r²SCAN+rVV10 run on hexagonal Na3Sb finished: average volume per atom = 28.6 Å3/atom; vs lab value: volume 29.48 Å³/atom (diffraction)
vdW-DF3-opt2 run on Y3C (space group R-3m, rhombohedral) finished: average volume per atom = 24.8 Å3/atom
r²SCAN+rVV10 run on BaVN2 (space group Cmce) finished: average volume per atom = 16.3 Å3/atom
DFT-r2SCAN run on Mn4Fe3Al (space group R-3m) finished: average volume per atom = 12.7 Å3/atom
DFT-r2SCAN run on BaMg2(AsO4)2 (space group R-3, rhombohedral) finished: average volume per atom = 13.0 Å3/atom
DFT-HSE06 run on BaSm2W4O16 (space group C2/c, monoclinic) finished: average volume per atom = 14.4 Å3/atom
DFT-r2SCAN run on CaMg2Si2 (space group P4/mmm, tetragonal) finished: average volume per atom = 21.3 Å3/atom
r²SCANh run on Ba7RhTa16O48 (space group C2/m) finished: average volume per atom = 15.1 Å3/atom
DFT-r2SCAN run on Ti7Sn3O20 (space group Cmmm, orthorhombic) finished: average volume per atom = 10.9 Å3/atom
r²SCAN+U run on K2LiFeO3 (space group Cmme, orthorhombic) finished: average volume per atom = 14.7 Å3/atom
r²SCAN+rVV10 run on Cu3AsS4 (space group I-42m, tetragonal) finished: average volume per atom = 17.9 Å3/atom; vs lab value: Cu3AsS4 (Pmn21): volume 18.46 Å³/atom (diffraction)
r²SCAN+rVV10 run on Ag2ZnAlF7 (space group Imma, orthorhombic) finished: average volume per atom = 12.4 Å3/atom
r²SCAN+U+rVV10 run on MnCr2O4 (space group Fd-3m) finished: average volume per atom = 10.7 Å3/atom; vs lab value: volume 10.72 Å³/atom (diffraction)
PBE0 run on SrMgHf7O16 (space group P1) finished: average volume per atom = 12.3 Å3/atom
DFT-r2SCAN run on LaCuS3 (space group P2_1, monoclinic) finished: average volume per atom = 21.4 Å3/atom
r²SCAN+rVV10 run on Li13Mg3 (space group Amm2, orthorhombic) finished: average volume per atom = 20.6 Å3/atom